First-principles data

Compound; Space group; System; Method; Remark; Result; experimental value
(100) Ca6ThO8 surface; Fm-3m; -; DFT (r2SCAN); -; surface energy σ 0.63 J/m^2; -
(10-1) La2Pt4B surface; P21/m; -; DFT (PBEsol); -; WF 2.47 eV; -
CuGa2AsTe2; I-4m2; neutral Cu vacancy, Cu-rich; DFT (r2SCAN); -; ΔEf 0.11 eV; -
ZnIn4P4S; R3m; interstitial Li; a hydrogen-like model (on r²SCAN's band mass); a hydrogen-like estimate; "donor transition level below the conduction band minimum 0.01 eV; energy separation between the deepest defect level and the nearest band edge 0.01 eV"; -
Hf2Sb3Te; Pnnm; slab: large; DFT (r2SCAN); -; meta-GGA (r2SCAN) adsorption energy for *F -2.517 eV; -
L12 MnNi3; -; Be_i defect; DFT (r2SCAN); -; "binding energy of a single interstitial Be atom -0.87 eV; relaxation volume of one Be interstitial 10.1 Å^3; net cell magnetic moment change ΔM for one added Be atom 0.92 μB"; -
ordered Hf0.875Ti0.125O2; P-1; -; the study of doping limits (r²SCAN, against HSE06's band edges); -; p-type doping limit above the VBM 0.96 eV; -
ErIrPb; P-62m; -; DFT (r2SCAN); -; V/N 21.5 Å³ per atom; -
η-Ti3Zn3O; -; -; DFT (PBEsol); -; "density 6.51 g/cm³; signed distance to the hull of all other phases (positive above) -28 meV/atom; total DOS at the Fermi energy 0.67 per eV per atom"; -
Sr3TeO6; P21/c; -; r²SCAN+rVV10; -; V/N 14.7 Å³ per atom; Sr3TeO6 (P-1): volume = 14.36 Å³/atom (296 K, diffraction)
AgNb2Te4; C2/m; -; r²SCAN+rVV10; -; total magnetic moment per atom 0.00 μ_B/atom; -
(001) MoNiB2 surface; Pnma; -; RPBE; -; adsorption energy of intact N2 (RPBE) -0.51 eV; -